First-principles data

| formula | symmetry | system | theory | cell volume per atom [Å^3/atom] | experimental value |
|---|---|---|---|---|---|
| Mo₇Si₃ | P4₂/mmc, no. 131 | - | r2SCAN | 14.5 | - |
| antifluorite Rh₂As | - | - | r2SCAN | 15.4 | - |
| Sr₂CrMn₂P₂O₂ | I4/mmm, no. 139 | - | r2SCAN | 16.7 | - |
| Ca₂Fe₂O₅ | P3̄m1, no. 164 | - | r2SCAN+U | 12.8 | Ca2Fe2O5 (Pnma): volume = 12.40 Å³/atom (diffraction) |
| KBe4P3 | P-43m | - | r2SCAN | 17.5 | - |
| ZrMoBN | Cmcm | - | r2SCAN | 11.2 | - |
| Ge₃Se₇ | C2, no. 5 | - | r2SCAN+rVV10 | 27.5 | - |
| MoPNSe₃ | Pmma, no. 51 | - | r2SCAN+rVV10 | 23.4 | - |
| HfTi₃O₅ | P1̄, no. 2 | - | r2SCAN+U | 12.2 | - |
| Mg₃CoAl₂O₈ | C2/m, no. 12 | - | r2SCAN+U | 9.7 | - |
| SrMnGa₂O₆ | C2/m, no. 12 | - | r2SCAN+U | 12.9 | - |
| NaMn6N9 | P-62m | - | r2SCAN | 12.5 | - |
| CuMg₃SbF₅ | P2₁, no. 4 | - | r2SCAN+rVV10 | 13.1 | - |
| MgPdBi₂ | P3m1, no. 156 | - | r2SCAN+rVV10 | 26.0 | - |
| IrI2Br2 | P-1 | - | r2SCAN+rVV10 | 32.1 | - |
| NiOs₂O₆ | P4₂/mnm, no. 136 | - | r2SCAN | 10.4 | - |
| Mn2CuAl | P4/mmm | - | r2SCAN | 13.7 | - |
| Ca₂AlVO₆ | I4₁/a, no. 88 | - | r2SCAN | 12.0 | - |
| TiP-type HfAs | P6₃/mmc, no. 194 | NSP calculation | r2SCAN+rVV10 | 19.6 | - |
| Ba2MoN2 | P21212 | - | r2SCAN | 28.4 | - |
| AgAu2BiO | P1 | - | r2SCAN+rVV10 | 18.6 | - |
| Zn₂AuSbO₆ | Cccm, no. 66 | - | r2SCAN+rVV10 | 11.7 | - |
| Ba₂Ge₂Bi | P2₁/m, no. 11 | - | r2SCAN | 34.7 | - |
| CuTi₂SbO₆ | Cm, no. 8 | - | r2SCAN+rVV10 | 13.0 | - |